{"formula": "chalcopyrite CuGaTe2", "case": "uniaxial [110] strain of +0.5%", "xc": "GLLB-SC", "calculated band gap [eV]": 0.93, "measured": "unstrained CuGaTe2 (chalcopyrite, I-42d): band gap 1.24 eV"}
{"formula": "Cd4SnTe5", "sg": "R-3m, no. 166", "xc": "HSE06", "density of states within about 0.2 eV of the Fermi level [states/eV per atom]": 0.126}
{"formula": "CdAl2O4", "sg": "Imma", "xc": "HSE06", "calculated smallest direct gap [eV]": 3.884, "hole mass (harmonic mean over directions) [m_e]": 1.080}
{"formula": "Hf3In2Ir2MgNi", "sg": "Amm2, no. 38", "xc": "rVV10", "calculated band gap [eV]": 0.00}
{"formula": "Au3Mo", "sg": "R-3m, no. 166", "xc": "EAM (force field)", "elastic constant C44 [GPa]": 23.56, "Poisson's ratio (Hill average)": 0.409, "longitudinal speed of sound in a polycrystal [km/s]": 3.371, "transverse speed of sound in a polycrystal [km/s]": 1.321, "elastic Debye temperature [K]": 173.2}
{"formula": "delafossite CuGaO2", "sg": "R-3m", "case": "+1.5% uniaxial strain along [11-20]", "xc": "PBEsol", "remark": "doubtful: two programs disagree under PBEsol", "hole mass (harmonic mean over directions) [m_e]": 1.053}
{"formula": "HfLaO6P", "sg": "P312, no. 149", "case": "at the lattice parameters of LaHfSbO6", "xc": "mTASK", "remark": "doubtful: the run may have ended in a false, metastable or unconverged electronic or spin state", "electron effective mass [electron masses]": 1.69}
{"formula": "CrNaTe2", "sg": "P-3m1, no. 164", "xc": "HSE06", "magnetic moment [μB per atom]": 0.75, "measured": "saturation moment per atom 0.65 μB (single crystal, in a saturating field, 2 K, SQUID magnetometry)"}
{"formula": "Co4Sc5Si", "sg": "P4/mmm, no. 123", "xc": "HSE06", "density of states within about 0.2 eV of the Fermi level [states/eV per atom]": 0.296, "shear modulus (Hill average) [GPa]": 68.41, "Young's modulus (Hill average) [GPa]": 162.4, "elastic constant C11 [GPa]": 157.0, "elastic constant C12 [GPa]": 48.68, "elastic constant C13 [GPa]": 48.72}
{"formula": "Co4NiS8V", "sg": "R3m, no. 160", "case": "+2% (0001) biaxial strain", "xc": "MACE-MPA-0 (machine-learned potential)", "volume [Å³ per atom]": 15.2}
{"formula": "Al2InPtSi2Sr3", "sg": "Amm2, no. 38", "xc": "rMS-RPBEl", "density of states within about 0.2 eV of the Fermi level [states/eV per atom]": 0.417}
{"formula": "Li2BrI", "sg": "P4/mmm", "xc": "LDA", "volume [Å³ per atom]": 21.9}